{"compound": "ZrNi9Zn2", "space_group": "R-3m", "method": "r²SCAN", "magnetisation [T]": 0.23, "spin polarisation at Fermi level [%]": -53}
{"compound": "Sn4La5", "space_group": "Pnma", "method": "r²SCAN", "magnetisation [T]": 0.031, "spin polarisation at Fermi level [%]": -24}
{"compound": "SrMg2MnN4", "space_group": "Pmn21", "method": "r²SCAN", "magnetisation [T]": 0.11, "spin polarisation at Fermi level [%]": 100}
{"compound": "CdVO3", "space_group": "Pnma", "experiment": "net moment = 0.2 μB/atom (roughly, at 2 K, by SQUID magnetometry, on a polycrystal)", "method": "r2SCAN+U", "magnetisation [T]": 0.17}
{"compound": "Ba6AsP2", "space_group": "C2/m", "method": "r2SCAN+rVV10", "magnetisation [T]": 0.026, "spin polarisation at Fermi level [%]": -17}
{"compound": "Au4AgTi", "space_group": "Pmmm", "method": "r²SCAN", "magnetisation [T]": 0.11, "spin polarisation at Fermi level [%]": 15}
{"compound": "Pt2CoK2O6", "space_group": "C2/m", "method": "r2SCAN+U", "magnetisation [T]": 0.23}
{"compound": "IrVTi3", "space_group": "Pm-3m", "method": "r²SCAN", "magnetisation [T]": 0.19, "spin polarisation at Fermi level [%]": -40}
{"compound": "Co5Mn2GeB2", "space_group": "P4/mbm", "method": "r²SCAN", "magnetisation [T]": 1.15, "spin polarisation at Fermi level [%]": 10}
{"compound": "rhombohedral CrI3", "experiment": "saturation magnetisation = 0.269 T (BiI3 type)", "method": "r2SCAN+U+rVV10", "magnetisation [T]": 0.25}
{"compound": "Ni12MnCr3", "space_group": "P4/mmm", "method": "r²SCAN", "magnetisation [T]": 0.96, "spin polarisation at Fermi level [%]": 19}
{"compound": "VKRb2I6", "space_group": "R-3", "method": "r2SCAN+U+rVV10", "magnetisation [T]": 0.055}
{"compound": "ZrNiAl2", "space_group": "R-3m", "method": "r²SCAN", "magnetisation [T]": 0.085, "spin polarisation at Fermi level [%]": -11}
{"compound": "Mn2Co4GaAl", "space_group": "P4/mmm", "method": "r²SCAN", "magnetisation [T]": 1.09, "spin polarisation at Fermi level [%]": 22}
{"compound": "Ni2Co3Fe3", "space_group": "Immm", "method": "r²SCAN", "magnetisation [T]": 2.03, "spin polarisation at Fermi level [%]": -38}
{"compound": "Au6CrMg", "space_group": "P4/mmm", "method": "r²SCAN", "magnetisation [T]": 0.38, "spin polarisation at Fermi level [%]": 0.0}
{"compound": "InMn2Ag2S6", "space_group": "C2/m", "method": "r²SCAN", "magnetisation [T]": 0.38, "spin polarisation at Fermi level [%]": 100}
{"compound": "Rh5NiFe6", "space_group": "Immm", "method": "r²SCAN", "magnetisation [T]": 1.90, "spin polarisation at Fermi level [%]": -81}
{"compound": "IrNi2Ge", "space_group": "P4/mmm", "method": "r²SCAN", "magnetisation [T]": 0.21, "spin polarisation at Fermi level [%]": -9}
{"compound": "Re3Cu4CaSr8O24", "space_group": "Pm-3m", "method": "r²SCAN", "magnetisation [T]": 0.023}
{"compound": "Rh2CaBaSi2", "space_group": "P4mm", "method": "r2SCAN+rVV10", "magnetisation [T]": 0.028, "spin polarisation at Fermi level [%]": -33}
{"compound": "Pu2Br3F2", "space_group": "C2/m", "method": "r2SCAN+U", "magnetisation [T]": 0.69}
{"compound": "Mn2TaTi", "space_group": "P4/mmm", "method": "r²SCAN", "magnetisation [T]": 0.13, "spin polarisation at Fermi level [%]": -54}
{"compound": "Pt4Fe", "space_group": "I4/m", "method": "r²SCAN", "magnetisation [T]": 0.75, "spin polarisation at Fermi level [%]": -58}